Computed values

1. magnesium metagermanate (Pbca, No. 61), -2.25% biaxial strain parallel to (001): r2SCAN energy relative to the unstrained structure 8.343 meV atom⁻¹, average in-plane normal stress (+ tensile, − compressive) -5.353 GPa
2. C4H12Br4CuN2 (C2/c): r²SCAN+D4 cell volume per atom 12.2 Å³ per atom
3. Sr2Cu2O5 (Pbam, No. 55), uniaxial strain ε = -1% along [001]: r2SCAN cell volume per atom 12.2 Å³ per atom
4. Ga8Te5Se3 (Pm, No. 6), 19% unlike-species pairs, Pm ordering: HSE06+D3 cell volume per atom 28.6 Å³ per atom
5. WIr3Co2 (C2/m, No. 12), uniaxial strain ε = -2.25% along [001]: BEEF-vdW electronic density of states near the Fermi level (within about 0.2 eV) 1.104 states/eV per atom, spin polarisation near the Fermi level -26.05 %, maximum site-projected spin moment 1.212 μ_B
6. Sr2AgHgBi2 (P3m1, No. 156), +1.5% (0001) biaxial strain, out-of-plane dimension fixed: r2SCAN electronic density of states near the Fermi level (within about 0.4 eV) 0.235 states/eV per atom, energy relative to the unstrained structure 4.738 meV atom⁻¹, average in-plane normal stress (+ tensile, − compressive) 1.526 GPa
7. Ba2SnTe3 (C2/c, No. 15), under 1.5 GPa: PET-MAD-S 1.6 (machine-learned potential) cell volume per atom 38.7 Å³ per atom
8. C30H12O4 (P-1, No. 2), under 8 GPa: HSE06+D3(BJ) theoretical bandgap energy 1.44 eV [observed: C30H12O4 (P-1): optical gap = 2.2 eV (film, UV-vis absorption onset)]
9. HfZrTa4Mo2C6 (Pm, No. 6), -0.75% biaxial strain parallel to (010): r²SCAN+SOC electronic density of states near the Fermi level (within about 0.4 eV) 0.258 states/eV per atom
10. InMnGaCl6 (P312, No. 149), NSP calculation: AM05 (remark: doubtful: it includes the strain energy of another functional's geometry) energy relative to the FM-initialized state 1760 meV per Mn atom
11. RbIrS2 (P63/mmc): PET-OMat-S (machine-learned potential) cell volume per atom 21.5 Å³ per atom
12. Rh2NiCu2Al5 (Cm): r2SCAN cell volume per atom 14.0 Å³ per atom
13. Zr2NiAsP (P63/mmc, No. 194): MACE-MPA-0 (machine-learned potential) (remark: without LO-TO splitting) highest optical phonon frequency at Γ 436 1/cm
14. CuHf2Sb3 (P-4m2, No. 115): HSE06 (remark: doubtful: it includes the strain energy of another functional's geometry) E_f -0.45 eV per atom
15. C10H10Cl2CdN6O2 (P-1, No. 2), +2.4% biaxial strain parallel to (001): r²SCAN+D3(BJ) cell volume per atom 11.0 Å³ per atom
16. Y6Rh2Al5GaGe4 (Amm2): SevenNet-l3i5 (machine-learned potential) (remark: without LO-TO splitting) highest optical phonon frequency at Γ 338 1/cm